Benchmark for gamma-Ti3O5

Density
- lab: 4.35 g/cm³ (γ, monoclinic, X-ray density)
- calculated, r2SCAN+U: 4.26 g/cm³
- calculated, r2SCAN+rVV10: 4.38 g/cm³
- calculated, DFT (r2SCAN): 4.368 g/cm³
- calculated, DFT-PBE: 4.3 g/cm³

Volume
- lab: 10.68 Å³/atom (300 K, diffraction)
- calculated, GFN1-xTB (tight binding): 9.472 Å³/atom
- calculated, MACE-MPA-0 (machine-learned potential): 10.85 Å³/atom
- calculated, PET-MAD-S 1.6 (machine-learned potential): 10.57 Å³/atom
- calculated, WC: 10.49 Å³/atom
- calculated, r2SCAN+rVV10: 10.61 Å³/atom
- calculated, r2SCAN+U: 10.9 Å³/atom
- calculated, DFT (r2SCAN): 10.63 Å³/atom
- calculated, DFT-PBEsol: 10.46 Å³/atom
- calculated, DFT-PBE: 10.79 Å³/atom